Formula	Space group	System	Method	Result	lab value
BaMg₂S₃	#71	-	r2SCAN meta-GGA	calculated smallest valence-to-conduction band gap at the same k-point 2.780 eV	-
ScAg₂GaS₄	#82	Hg dopant on a Ga site (HgGa), 1/5 substitution	r2SCAN+rVV10	calculated largest energy gap near the Fermi level 2.058 eV; calculated E_gap (HOMO-LUMO) 0.000 eV	-
Ta₂VO₆(11-20) surface	#162	slab thickness = 7.7 Å	PET-OMat-S (machine-learned potential)	surface formation energy 1.27 J/m^2	-
BaIn₂O₄	#227	neutral O vacancy (VO), supercell of 28 atoms	RS-DDH	calculated largest energy gap near the Fermi level 2.515 eV; calculated E_gap (HOMO-LUMO) 2.515 eV	undoped BaIn2O4 (monoclinic, P21/c): band gap = 2.8 eV (powder, diffuse reflectance)